Simulation summary

Task: estimate the DFT-r2SCAN result for Hf2Ni7Si5 [I4/mmm].
Answer: mismatch between the filled Ni d states and palladium's 0.22 eV

Q: What does r²SCAN+rVV10 give for chalcopyrite TlAgSe2?
A: The net magnetic moment is 0.00 μB/atom.

Q: What does DFT-r2SCAN give for SnNb3S6 [P6_3/mcm]?
A: The density is 4.60 g/cm³, the energy above competing phases is -36 meV/atom, the cohesive energy is 5.21 eV/atom and the states at Fermi level is 0.29 per eV per atom.
Experiment gives SnNb3S6 (hexagonal, Sn-intercalated NbS2) a density of 4.707 g/cm³ (calculated from X-ray cell).

Task: estimate the DFT-r2SCAN result for ScHfIr8 [Amm2] (ISPIN = 1).
Answer: bulk modulus 295 GPa

Q: What does r²SCAN+rVV10 give for In3BrCl2 [Cmcm]?
A: The net magnetic moment is 0.00 μB/atom.

Task: estimate the r²SCANh result for Ca3Al2O6 [R-3c].
Answer: formation energy -3.23 eV/atom
In experiments on Ca3Al2O6 (Pa-3), the formation enthalpy is -3590 kJ/mol (298 K, thermochemical tables).

Task: estimate the DFT-r2SCAN result for SnCl2 [P2_1/c].
Answer: net magnetic moment 0.00 μB/atom

Q: What does HSE06+D3 give for RaCdSiTe4 [P2]?
A: The volume is 36.0 Å³/atom.

Task: estimate the r²SCAN+U result for Ba4Co6O13 [I-43m].
Answer: density 4.41 g/cm³

Task: estimate the DFT-r2SCAN result for UCo2Sn [Fm-3m].
Answer: volume 17.1 Å³/atom

Task: estimate the r²SCAN+rVV10 result for CsMn2F6 [P4_12_12].
Answer: volume 16.0 Å³/atom

Q: What does DFT-HSE06 give for NaYTeSe [P2_1/m]?
A: The calculated least direct gap is 2.06 eV, the density is 4.63 g/cm³ and the energy above competing phases is 13 meV/atom.

Q: What does optB86b-vdW give for PbBiO2F [P4/nmm]?
A: The net magnetic moment is 0.00 μB/atom.

Task: estimate the DFT-HSE06 result for LiLa2OsO6 [C2/m].
Answer: calculated band gap 2.46 eV

Q: What does DFT-r2SCAN give for Be2PtS3 [P-4m2]?
A: The net magnetic moment is 0.00 μB/atom.

Task: estimate the r²SCAN+U result for Ba4Fe4O9 [Fmmm].
Answer: density 5.80 g/cm³